## P6 Rb4 Se18 Th2 (P1̄)
r2SCAN+rVV10 results
volume: 28.8 Å³ per atom
experiment: P6 Rb4 Se18 Th2 (P1): volume = 28.71 Å³/atom (223 K, diffraction)

## ordered Hf₀.₅Zr₀.₅RhCuIn (P4̄m2)
r2SCAN meta-GGA results
volume: 16.6 Å³ per atom

## Al1 Hf2 Mo1 (Fm3̄m)
r2SCAN meta-GGA results
volume: 18.5 Å³ per atom

## Ca1 Ge6 Na2 O14 (C2)
r2SCAN meta-GGA results
volume: 12.2 Å³ per atom

## Mn3 Mo2 Ni1 (P6₃/mmc)
r2SCAN meta-GGA results
volume: 13.3 Å³ per atom

## Ge4 La3 Rh2 (C2/m)
r2SCAN meta-GGA results
volume: 22.9 Å³ per atom

## La1 Pd2 Pt1 (P4/mmm)
r2SCAN meta-GGA results
volume: 18.6 Å³ per atom

## B2 Ir1 Ni3 (C2/m)
r2SCAN meta-GGA results
volume: 10.1 Å³ per atom

## Cu1 Ga3 Zr2 (P6₃/mmc)
r2SCAN meta-GGA results
volume: 16.4 Å³ per atom

## C15H11ClO2 (P-1)
r2SCAN+rVV10 results
volume: 9.5 Å³ per atom

## P1 Sn5 Te4 (Imm2)
r2SCAN+rVV10 results
volume: 29.9 Å³ per atom

## As1 Br1 Ca1 Yb1 (R3m)
r2SCAN+rVV10 results
volume: 26.8 Å³ per atom

## ternary skutterudite Co₂Sn₃Se₃
r2SCAN meta-GGA results
volume: 20.8 Å³ per atom

## SrAgGa (P63/mmc)
r2SCAN meta-GGA results
volume: 25.9 Å³ per atom

## C₁₈H₃₀Br₂N₆O₈ (P1̄)
r2SCAN+rVV10 results
volume: 8.9 Å³ per atom

## Ca2 Ga6 Sr1 (P6/mmm)
r2SCAN meta-GGA results
volume: 23.9 Å³ per atom

## Ir1 La1 (Cmcm)
r2SCAN meta-GGA results
volume: 24.0 Å³ per atom

## Ho2CuB4O10 (P21/c)
r2SCAN+U results
volume: 9.0 Å³ per atom
experiment: volume = 9.08 Å³/atom (diffraction)

## ULMOF-2 (Li2BPDC)
r2SCAN+rVV10 results
volume: 9.3 Å³ per atom

## MnCu7Al4 (P-1)
r2SCAN meta-GGA results
volume: 12.7 Å³ per atom

## As1 Cu2 Se3 (Fdd2)
r2SCAN meta-GGA results
volume: 22.3 Å³ per atom

## In3 La2 Si2 (C2/m)
r2SCAN meta-GGA results
volume: 24.9 Å³ per atom

## Au2 Ga1 La1 Mg1 (I4̄m2)
r2SCAN meta-GGA results
volume: 21.9 Å³ per atom

## GaPO₄·H₂O (C2/c)
r2SCAN meta-GGA results
volume: 9.3 Å³ per atom

## Cs₂Cu₂P₆O₁₈·8H₂O (P1̄)
r2SCAN meta-GGA results
volume: 11.5 Å³ per atom
experiment: volume = 11.66 Å³/atom (diffraction)

## Br6 K1 Pb1 Rh1 (P3̄1c)
r2SCAN+rVV10 results
volume: 32.8 Å³ per atom

## Rb2 S1 Se2 V1 (C2/m)
r2SCAN+rVV10 results
volume: 31.8 Å³ per atom

## copper(II) tantalate (CuTa₂O₆) (Immm)
r2SCAN+U results
volume: 11.8 Å³ per atom

## Cs2SnP2Se6 (P21/c)
r2SCAN+rVV10 results
volume: 32.9 Å³ per atom
experiment: volume = 32.97 Å³/atom (293 K, diffraction)

## Ag3ReI2Cl6 (C2/m)
r2SCAN+rVV10 results
volume: 25.6 Å³ per atom

## Mn4OF6 (P42/nmc)
r2SCAN+U results
volume: 12.0 Å³ per atom

## In6 Ni6 Sr1 (Immm)
r2SCAN meta-GGA results
volume: 16.8 Å³ per atom